DFT results

Task: estimate the BLYP result for Ir1 Si1 Zr1 (Pnma, no. 62) (at the lattice parameters of NbIrSi).
Answer: calculated energy band gap 0.00 eV
Measurements on unstrained Ir1 Si1 Zr1 (Pnma) find a band gap of 0 eV (a metal, no gap).

Q: What does evGW0@r²SCAN give for CaTi2O4-type MgAl2O4?
A: The calculated energy band gap is 8.56 eV.

Task: estimate the rev-vdW-DF2 result for Hf1 Nb1 Pt1 S6 (P3m1, no. 156) (under biaxial strain of -4.5% in the (0001) plane, other dimensions fixed).
Answer: electronic density of states near the Fermi level (within about 0.2 eV) 0.269 states/eV per atom, energy difference ΔE with respect to the unstrained lattice 54.70 meV atom⁻¹ and average of the two in-plane principal stresses (tension taken as positive) -10.39 GPa

Task: estimate the AM05 result for MnNi (P4/mmm) (on the lattice of MnPd).
Answer: electronic density of states near the Fermi level (within about 0.4 eV) 0.856 states/eV per atom and highest spin magnetic moment among all atomic sites 3.694 μB

Q: What does PBEsol give for Hf1 N1 Zr2 (Cmc2_1, no. 36) (-3% (010) biaxial strain)?
A: The calculated energy band gap is 0.00 eV.

Task: estimate the rev-vdW-DF2 result for Mn1 Te3 (P2_1/m, no. 11).
Answer: electronic density of states near the Fermi level (within about 0.2 eV) 0.554 states/eV per atom, spin polarisation of the electronic states near the Fermi level 16.42 % and highest spin magnetic moment among all atomic sites 2.622 μB

Q: What does MACE-MPA-0 (machine-learned potential) give for F6 Pd1 Ta1 (Fm-3m, no. 225)?
A: The volume per atom is 20.8 Å^3/atom.

Task: estimate the r2SCAN result for C1 Si3 Sn6 (I-4m2, no. 119) (at 4 GPa).
Answer: ΔV/V_0 -5.436 %

Task: estimate the HSE06 result for Al3 La2 Lu1 O9 (P3m1, no. 156).
Answer: calculated minimum direct band gap 4.517 eV

Q: What does HSE06+D3 give for beta-O?
A: The theoretical density is 1.394 g/cc.
In experiments on O (R-3m), the density is 1.495 g/cm³ (β, crystallographic).

Q: What does PBEsol give for ordered Hf2NiAs0.75P0.25 (Cm, no. 8) (-0.75% (001) biaxial strain)?
A: The calculated energy band gap is 0.00 eV.

Q: What does rev-vdW-DF2 give for ordered Sn0.625Ge0.375O (P4mm, no. 99)?
A: The average electron effective mass is 0.28 m0.